DFT results

Formula	Space group	System	Functional	Remark	Result	observed
FePdB2	I-4m2	-	MACE-MPA-0 (machine-learned potential)	without LO-TO splitting	highest optical phonon frequency at Γ 580 cm^-1	-
GaAl5P3As3	P3m1	+2% biaxial strain in the (0001) plane	PBEsol+D3(BJ)	-	volume per atom 21.8 Å³/atom	-
GaBP2	P3m1	+2% uniaxial strain along [0001], other dimensions held	HSE06@PBE	-	calculated band gap 0.98 eV	-
Nb3Co2NiSi3	P3m1	on the lattice of V3Co2NiSi3	DFT (PBE)	-	density of electronic states g(E) within roughly 0.2 eV on either side of the Fermi level 0.510 states/eV per atom	-
Ta2O5	Pbam	+3.38% shear strain between [010] and [100]	HSE06@PBE	-	calculated lowest direct bandgap 4.800 eV	unstrained Ta2O5 (Amm2): band gap = 4.0 eV (powder, diffuse reflectance)
LaAu	Cmcm	-0.5% biaxial strain in the (001) plane	DFT (PBEsol)	-	volume per atom 26.5 Å³/atom	-
ScNbH2	Pmmm	-	DFT (r2SCAN)	-	volume per atom 11.7 Å³/atom	-
Sc4In3N7	R-3m	R-3m order with 14% unlike pairs	DFT (r2SCAN)	doubtful: it includes the strain energy of another functional's geometry	formation energy per atom -1.23 eV/atom	-